Computed values

* TaOsP [P-62m]: PET-MAD-S 1.6 (machine-learned potential) Voigt–Reuss–Hill shear modulus 98.26 GPa, Hill-averaged Young's modulus 261.4 GPa, C11 464.0 GPa, C12 206.7 GPa, C13 164.9 GPa, C33 343.9 GPa
* CdZn3W4O16 [P2], +2% biaxial strain in the (100) plane: r2SCAN frequency of the lowest Γ-point optical mode (negative values denote imaginary frequencies) 59.71 cm^-1, average high-frequency dielectric constant 4.719, directionally averaged long-wavelength refractive index 2.172
* HfSn2PtS8 [C2/m], +3% biaxial strain parallel to (100): HSE06 calculated bandgap energy 1.54 eV
* θ-Al2O3: r2SCAN mass density 3.616 g/cm³, ⟨dNN⟩ 1.786 Å, a-axis lattice constant 11.81 Å, b lattice parameter 2.909 Å, lattice constant c 5.620 Å, β (conventional cell) 104.1 degrees [measured: density = 3600 kg/m³, or 3.6 g/cm³ (θ, approximate value), a = 11.854, b = 2.904, c = 5.622 Å (neutron powder diffraction, on the paper's own axes)]